Calculated properties

PET-OMat-S (machine-learned potential) predicts that monoclinic hafnium dioxide (P2_1/c, #14) ((100) in-plane biaxial strain of -1.5%) has a volume of 11.4 Å3/atom. In the lab, unstrained HfO2 (P21/c) shows a volume of 11.53 Å³/atom (diffraction).
PBEsol predicts that trigonal Cu2GaInO4 (P-3m1, #164) (remark: doubtful) has a total (electronic + ionic) dielectric constant of 10.1.
PBE0@PBE predicts that monoclinic Ga3AlPAs3 (Cm, #8) ((010) in-plane biaxial strain of +1.6%) has a computed E_g^dir of 2.153 eV.
PBE gives tetragonal Sc3Y2N5 (I4/mmm, #139) a volumetric mass density of 4.925 g/cm3, a ⟨d_NN⟩ of 2.254 Å, a lattice parameter a of 3.328 Å, a cell length c of 23.31 Å and an Y-site bond length averaged over the 6 nearest neighbours of 2.391 Å.
PBE+D3(BJ) gives trigonal Sn4SSe5Te2 (P3m1, #156) a lattice parameter a of 3.862 Å, a cell length c of 24.46 Å, a volumetric mass density of 6.081 g/cm3, a ⟨d_NN⟩ of 2.760 Å, a minimum first-shell distance around Te of 2.931 Å and a first-shell Te bond distance (max.) of 2.945 Å.
HSE06@PBE predicts that orthorhombic CsRbPdBr5F (Imm2, #44) has a computed band-gap energy of 1.59 eV.
PBE gives Fe5Si3 (P63/mcm) a volume of 11.4 Å3/atom. Experiment gives Fe5Si3 (P63/mcm) a volume of 11.58 Å³/atom (diffraction).
LDA gives orthorhombic Y3In5N8 (Cmm2, #35) (+2.4% biaxial strain in (001), no Poisson relaxation) an electron effective mass of 0.16 m0.
HSE06@PBE gives AlBAs2 (R3m) a computed band-gap energy of 1.19 eV.
PBEsol predicts that tetragonal TaSbO5 (I4mm, #107) (at a pressure of 2.5 GPa) has a computed E_g^dir of 2.017 eV.
mBJ predicts that MgZn4S5 (R3m) (at 16 GPa) has a harmonic average of the effective mass of holes over crystal directions of 0.636 m0.
PBEsol predicts that tetragonal Ba3ZrHf2O9 (P4/mmm, #123) has a volume of 14.4 Å3/atom.
PBE gives an atomically thin sheet of Sb2Te3 (antimony tritelluride) a valence band maximum below the vacuum level of 5.03 eV.
PBE predicts that trigonal PbCdS2 (P3m1, #156) has a harmonic average of the effective mass of holes over crystal directions of 0.797 m0.
RPBE gives inverse perovskite Ba3PbO ((001) in-plane biaxial strain of -1.6%) a strain energy of 3.672 meV per atom and an average in-plane stress (tensile positive) of -1.086 GPa.
BLYP gives orthorhombic Sn3SiO8 (Cmmm, #65) ((100) in-plane biaxial strain of +1%) a harmonic average of the effective mass of holes over crystal directions of 1.663 m0.